First-principles data

formula; space group; case; functional; average volume per atom [Å³ per atom]; measured
CaSi2; No. 139; -; PBE+D3(BJ); 22.0; CaSi2 (P-3m1): volume 22.25 Å³/atom (diffraction)
rock-salt BaSe; Fm-3m; -2% uniaxial strain along [111]; GGA-PBEsol; 35.1; unstrained BaSe (Fm-3m): volume 35.94 Å³/atom (diffraction)
Zn2MgS3; No. 119; -; GGA-PBEsol; 20.3; -
tetragonal LaC2; -; pressure: 8 GPa; GGA-PBE; 15.8; LaC2 (I4/mmm) at ambient pressure: volume 16.95 Å³/atom (diffraction)
ZB GaAs; -; pressure: 1 GPa; GGA-PBE; 23.6; GaAs (F-43m) at ambient pressure: volume 22.59 Å³/atom (diffraction)
PtLi8O6; No. 148; -; PET-MAD-S 1.6 (machine-learned potential); 8.4; -
zinc-blende CdS; -; biaxial ε∥ = -3.6%, (001) plane; Stillinger-Weber (force field); 23.6; unstrained CdS (F-43m): volume 24.81 Å³/atom (diffraction)
Cu2AgRh; No. 123; -; r²SCAN; 13.4; -
hcp Y; No. 194; biaxial ε∥ = +1%, (0001) plane; AM05; 32.1; unstrained Y (P63/mmc): volume 33.79 Å³/atom (diffraction)
D022 Ga3Nb; -; biaxial ε∥ = +1.5%, (001) plane; GGA-PBEsol; 15.8; unstrained Ga3Nb (I4/mmm): volume 15.69 Å³/atom (diffraction)
AlCuSe2; No. 166; -; PBEsol+D3; 21.4; AlCuSe2 (I-42d): volume 21.54 Å³/atom (diffraction)
rock-salt ScSb; No. 225; pressure: 3 GPa; PET-OMAD-S (machine-learned potential); 23.5; ScSb (Fm-3m) at ambient pressure: volume 24.87 Å³/atom (diffraction)
Nb; Im-3m; at 3 GPa; PET-OMAD-S (machine-learned potential); 17.2; Nb (Im-3m) at ambient pressure: volume 17.98 Å³/atom (diffraction)
NiRu3; No. 187; -; PET-OMAD-S (machine-learned potential); 12.7; -
HgMgS2; No. 115; biaxial ε∥ = -1%, (001) plane; GGA-PBEsol; 23.8; -
GaRh3Y; No. 221; -; GGA-PBEsol; 18.3; -